First-principles data

Formula	Symmetry	System	Functional	Volume [Å³ per atom]	expt.
trigonal Pb₂CdS₂Se	#164	pressure: 3 GPa	LDA	22.7	-
trigonal Ta₂WSiC₄	#156	ε_biax = -1.6% in the (0001) plane	PBEsol	12.4	-
hexagonal Ti₄InC₂Se	#187	-	HSE06	14.0	-
brownmillerite Sr2In2O5	Ima2	-	PET-OMAD-S (machine-learned potential)	15.5	volume 15.46 Å³/atom (diffraction)
Co2GaAl	Fm-3m	-	PBEsol	11.3	-
monoclinic NiPdAg₂O₄	#10	ε_biax = +2% in the (001) plane	r²SCAN+rVV10	12.6	-
orthorhombic BaPtO₃	#63	-	GAM	14.5	-
triclinic Rb₂Sb₂STeSe₂	#1	-	PET-OMAD-S (machine-learned potential)	36.2	-
monoclinic Ge₂Si₃C₃	#6	-	r2SCAN	13.0	-
orthorhombic Ta₂TiVSi₄	#25	-	r²SCAN+SOC	14.9	-
HfTi2Te6	P-31m	-2% biaxial strain in the (0001) plane	r²SCAN+rVV10	27.8	-
Ta2PdSb3	P-4m2	-	PBEsol	19.9	-